Within mBEEF, Ta4MoSi3C8 (space group P3m1) is found to have a V/N of 12.4 Å³ per atom. Within SevenNet-0 (machine-learned potential), FeCoPd4Ni5 (space group Cm) (+3% (001) biaxial strain) is found to have a V/N of 12.8 Å³ per atom. AgZnGaS3 (space group Cm) (-1% (001) biaxial strain) was studied in PET-OMAD-S (machine-learned potential), where its V/N equals 20.2 Å³ per atom. W2Mo2Se3Te5 (space group Cm) (at 8 GPa) was studied in r2SCAN+rVV10, where its V/N equals 21.0 Å³ per atom. semseyite (Pb9Sb8S21) was studied in DFT (r2SCAN), where its V/N equals 26.9 Å³ per atom. In experiments on Pb9Sb8S21 (C2/c), the volume is 25.10 Å³/atom (diffraction). In4HgS3 (space group P2/c) was studied in DFT (PBEsol), where its V/N equals 23.0 Å³ per atom. Within DFT (PBEsol), Sn3CdS4 (space group Pm-3m) is found to have a V/N of 22.5 Å³ per atom. Within DFT (r2SCAN), Pb4BiSbBr2 (space group P2/m) is found to have a V/N of 34.4 Å³ per atom. Ag4In3Sn2Sb (space group P3m1) was studied in DFT (PBEsol), where its V/N equals 23.4 Å³ per atom. Within DFT (PBEsol), ReRuIr4 (space group P2/m) is found to have a V/N of 14.0 Å³ per atom. Within DFT (PBEsol), HfCoPdIn (space group P-43m) is found to have a V/N of 15.9 Å³ per atom. Within r2SCAN+rVV10, ScPbSe3 (space group Cmc2_1) is found to have a V/N of 26.9 Å³ per atom.